| Formula | Space group | Case | Method | Theoretical band gap [eV] | measured |
|---|---|---|---|---|---|
| AgGaS2 | Pna21 | (010) surface, 11.9 Å film | HSE06 | 2.71 | AgGaS2 (Pna21): band gap = 2.7 eV (nanostructure, 295 K, optical absorption) |
| monoclinic HfSTe₅Zr₂ | Cm, no. 8 | freestanding sheet, 2L | TM | 0.00 | - |
| Hf3Ge2 | P4/mbm | (101) surface, 8.1 Å film | optB88-vdW | 0.00 | bulk Hf3Ge2 (P4/mbm): band gap = 0 eV (metallic, no gap) |
| C₂Ta₂V | - | thin film exposing the (112̄0) face, roughly 9 angstroms thick, using the ordered phase's crystallographic axes, outermost tantalum atoms replaced by hafnium | PBEsol | 0.00 | - |
| tetragonal Ag₂Cu₃ (110) | P4/mmm, no. 123 | thickness t = 7.9 Å | HSE06 | 0.00 | - |
| alpha-osmium tetraphosphide (010) | - | thickness t = 9.3 Å | HSE06 | 1.00 | bulk OsP4 (r, CdP4 type, P21/c): band gap = 0.4 eV (powder, 300 to 500 K, thermal gap, twice the resistivity activation energy, resistivity vs temperature) |
| orthorhombic Al₂NiY (100) | Cmmm, no. 65 | thickness t = 4.2 Å | HSE06 | 0.00 | - |
| tetragonal SeV₂ | P4/nmm, no. 129 | - | r²SCAN+D3(BJ) | 0.00 | - |
| cubic Cs₂F₆FeRb (110) | Fm3̄m, no. 225 | thickness t = 13.0 Å | HSE06 | 5.01 | - |
| monoclinic Ba₆IrO₂ (010) | C2/m, no. 12 | thickness t = 4.4 Å | HSE06 | 0.00 | - |
| monoclinic Co₂Cu₂FePt₄ | Cm, no. 8 | - | GAM | 0.00 | - |
| Zr3O | P6322 | (11-20) surface, 14.0 Å film | PBEsol | 0.00 | - |
| YGe3 | Cmcm | (100) surface, 10.0 Å film | r2SCAN | 0.00 | - |
| MoReS4 | Pm | - | HSEsol | 0.74 | - |
| orthorhombic Ge₁₀Mo₄W | Fmmm, no. 69 | - | HSEsol | 0.00 | - |
| Ge2TiSiO8 | Pmmm | - | evGW0@r²SCAN | 3.98 | - |
| tetragonal MoNb₂Zr (110) | P4/mmm, no. 123 | thickness t = 6.8 Å | r²SCAN+SOC | 0.00 | - |
| Tl2TiCl2Br4 | C2/m | (001) surface, 11.7 Å film | r2SCAN | 1.91 | - |
| tetragonal MoW₂ (110) | I4/mmm, no. 139 | thickness t = 11.1 Å | PBEsol | 0.00 | - |
| orthorhombic STe₄Zn₅ | Imm2, no. 44 | - | r²SCAN+SOC | 1.26 | - |
| tetragonal GeLaRu (100) | P4/nmm, no. 129 | thickness t = 17.2 Å | r2SCAN | 0.00 | - |
| tetragonal AlAs₂B (100) | P4̄m2, no. 115 | thickness t = 5.5 Å | HSE06 | 0.00 | - |
| tetragonal tin monosulfide (001) | P4/nmm, no. 129 | thickness t = 23.0 Å | optB86b-vdW | 0.65 | bulk SnS (orthorhombic (GeS-type, Pnma)): band gap = 1.16 eV (single crystal, 20 K, x-polarised optical absorption) |
| Fe₂O₇PV | - | thin film exposing the (010) face, thickness ≈ 8 Å, indexed as {11-20} in the underlying hexagonal cell, S substituted for the outermost O | HISS | 2.12 | - |